At the PET-MAD-S 1.6 (machine-learned potential) level, YGaTe2H2 (#25) shows a V/N of 20 Å³ per atom.

According to GGA-PBEsol, NdMn2Si2 (#139) has a V/N of 16 Å³ per atom. In experiments on NdMn2Si2 (I4/mmm), the volume is 16.98 Å³/atom (diffraction).

At the GGA-PBEsol level, MgAg2SiS4 (Aem2) shows an energy relative to the ordered I-4 structure of 11.29 meV/atom.

According to GGA-PBE, Y3NiB5C2 (#63) has a formation energy from the elements of -0.3 eV atom⁻¹.

At the revPBE level, HfWO5 (#107) shows a formation energy from the elements of -2.5 eV atom⁻¹.

According to PBE0, TiSi2O6 (#21) (biaxial ε∥ = +2%, (001) plane) has a theoretical VBM–CBM gap of 6.5 eV.

At the r²SCAN level, Ba3HfTi2O9 (#123) (+6.75% shear, axes [100] and [001]) shows a theoretical lowest direct band-gap energy E_dir of 2.092 eV.

According to PBE0, Na5Cl4Br (#166) has a theoretical lowest direct band-gap energy E_dir of 6.261 eV.